With PBE, we obtain for the (11$\bar{2}$0) surface plane of ordered W$_{0.5}$Mo$_{0.5}$N (P3m1, trigonal) (t$_{film}$ = 8.8 Å) a work function of 4.17 eV.
Calculations on the (11-20) surface of Ge3C (P-6m2) (9.1 Å film) with PBE (remark: doubtful) yield a work function of 4.33 eV.
Calculations on the (001) surface of Hf2TiC3 (Immm) (4.8 Å film) with PBEsol yield a work function of 3.59 eV.
Calculations on a (100) film of WMoGe2Si2 (about 8 Å thick (on the ordered crystal's own axes)) with PBE yield a work function of 4.46 eV.
With PBEsol, we obtain for the (111) surface plane of bcc indium (t$_{film}$ = 8.6 Å) a work function of 3.95 eV. Measurements on In (tetragonal, In type, I4/mmm) find a work function of 4.08 eV.
With LDA, we obtain for the (10$\bar{1}$0) surface plane of SiC (silicon carbide) (P6$_3$/mmc, hexagonal) (t$_{film}$ = 7.4 Å) (remark: doubtful) a work function of 6.21 eV. When SiC (phase not stated) is measured, the work function is 3.5 eV (thermionic emission).
With r2SCAN, we obtain for the (001) surface plane of bcc iron (t$_{film}$ = 12.7 Å) a work function of 3.74 eV. In the lab, it shows a work function of 4.67 eV ((001) face).
Calculations on the (100) surface of TiMoN (I-4m2) (4.2 Å film) with PBEsol yield a work function of 3.82 eV.
Calculations on the (110) surface plane of TiRhCoAl (P4mm, tetragonal) (t$_{film}$ = 8.5 Å) with PBEsol yield a work function of 4.53 eV.
Calculations on the (001) surface plane of LiTiO$_2$ (I4$_1$/amd, tetragonal) (t$_{film}$ = 4.2 Å) with r2SCAN (remark: doubtful) yield a work function of 2.12 eV.
Calculations on the (0001) surface plane of VGe$_2$ (vanadium digermanide) (P6$_2$22, hexagonal) (t$_{film}$ = 8.8 Å) with PBEsol yield a work function of 4.32 eV.
Calculations on the (110) surface of HfTi3N4 (P4/mmm) (10.9 Å film) with PBE yield a work function of 2.61 eV.
With PBEsol, we obtain for a (110) film of NiZn (about 8 Å thick, with Fe for the outermost Zn) a work function of 4.75 eV.
With PBEsol, we obtain for the (010) surface plane of Co$_2$P (dicobalt phosphide) (Pnma, orthorhombic) (t$_{film}$ = 3.5 Å) a work function of 4.90 eV.
Calculations on the (110) surface plane of VMnN (I4$_1$md, tetragonal) (t$_{film}$ = 5.6 Å) with PBE yield a work function of 3.81 eV.
Calculations on the (010) surface plane of ordered NiP$_{0.5}$As$_{0.5}$ (C2/m, monoclinic) (t$_{film}$ = 8.7 Å) with r2SCAN yield a work function of 4.91 eV.
With PBEsol, we obtain for a slab cut parallel to the (10$\bar{1}$0) plane of ZnO (zinc oxide) (approximately 8 Å thick, with Se on the outermost O sites) a work function of 4.14 eV.
With PBE, we obtain for the (010) surface plane of Pt$_3$Se$_4$Te$_2$ (C2/m, monoclinic) (t$_{film}$ = 7.7 Å) a work function of 4.84 eV.
With LDA, we obtain for a slab cut parallel to the (100) plane of NiGe (nickel germanide) (thickness: approx. 8 Å) a work function of 4.88 eV.
Calculations on the (10$\bar{1}$0) surface plane of hcp aluminum (P6$_3$/mmc, hexagonal) (t$_{film}$ = 19.7 Å) with WC yield a work function of 4.07 eV. As measured, Al (phase not stated) has a work function of 4.2 eV (value at 0 K).
Calculations on a slab cut parallel to the (100) plane of TiO$_2$ (titanium dioxide) (approximately 9 Å thick, with Se on the outermost O sites) with PBE yield a work function of 5.42 eV.
With PBEsol, we obtain for the (010) surface plane of Lu$_2$AlGaB$_8$ (Amm2, orthorhombic) (t$_{film}$ = 9.2 Å) a work function of 4.24 eV.
Calculations on the (010) surface plane of NiNbO$_4$ (P2/c, monoclinic) (t$_{film}$ = 10.9 Å) with PBEsol yield a work function of 7.36 eV.
Calculations on the (0001) surface plane of Ta$_2$MoCo$_9$ (R$\bar{3}$m, rhombohedral) (t$_{film}$ = 18.4 Å) with PBE yield a work function of 4.70 eV.